First-principles data

formula & space group & system & functional & remark & result & experiment \\
\hline
Mo$_{2}$WS$_{5}$Te & P3m1, #156 & - & r2SCAN+D3(BJ) & - & Voigt–Reuss–Hill shear modulus 40.32 GPa; Young's modulus E in the Hill approximation 98.10 GPa; C$_{13}$ 14.81 GPa; C$_{33}$ 50.19 GPa; C$_{44}$ 17.56 GPa; isotropic Poisson ratio (VRH) 0.216 & - \\
NiWO4 & P2/c & at 4 GPa & r2SCAN & - & unit-cell parameter a 4.544 Å; unit cell dimension b 5.625 Å; c lattice constant 4.891 Å; ρ 8.143 g/cm³; nearest-neighbor distance averaged over all atoms 1.877 Å; shortest Ni–X distance (X in the first shell) 2.016 Å & NiWO4 (monoclinic wolframite, P2/c): a = 4.599, c = 4.907 Å (diffraction, on the paper's own axes) \\
In$_{2}$Pb$_{2}$S$_{3}$Po$_{2}$ & P$\bar{3}$m1, #164 & +1.6% biaxial strain in the (0001) plane & rVV10 & - & volume 30 Å³/atom & - \\
Co$_{3}$AsO$_{8}$ & R$\bar{3}$m, #166 & at 20 GPa & HSE06 & - & magnetic moment per atom 0.2 μB per atom & - \\
Zn$_{2}$Hg$_{2}$S$_{3}$Te & R3m, #160 & +0.5% biaxial strain in the (11-20) plane & PET-MAD-S 1.6 (machine-learned potential) & - & strain energy E$_{s}$ 0.410 meV per atom; average in-plane stress (tensile positive) 0.502 GPa & - \\
Mn2SnAl & P4/mmm & - & HSE03 & - & calculated energy gap 0.0 eV & - \\
LaNiAs2 & P4/nmm & +2% biaxial strain in the (001) plane, other dimensions held & HISS+SOC & - & average DOS within approximately ±0.2 eV of the Fermi level 0.353 states/eV per atom; strain energy E$_{s}$ 10.87 meV per atom; average in-plane stress (tensile positive) 4.004 GPa & - \\
RuCaSrBaO$_{6}$ & F$\bar{4}$3m, #216 & - & r2SCAN & not the ground state & formation enthalpy -2.4 eV atom⁻¹ & - \\
WAs$_{2}$ & Cmc2$_{1}$, #36 & -0.5% uniaxial strain along [001] & LDA & - & average DOS within approximately ±0.2 eV of the Fermi level 0.217 states/eV per atom & - \\
Zn$_{3}$Al$_{3}$Si$_{2}$TaO$_{14}$ & P321, #150 & - & r2SCAN & - & conduction-band effective mass 0.47 m0 & - \\
A15 IrTi$_{3}$ & - & +1% uniaxial strain along [001] & r2SCAN & - & calculated energy gap 0.0 eV & unstrained IrTi3 (Pm-3n): band gap 0 eV (a metal, no gap) \\
MoW$_{4}$Nb$_{3}$ & P4/mmm, #123 & -2% uniaxial strain along [110] & PET-OMat-S (machine-learned potential) & - & strain energy E$_{s}$ 4.280 meV per atom; stress along the uniaxial loading direction (positive for tension) -4.103 GPa & - \\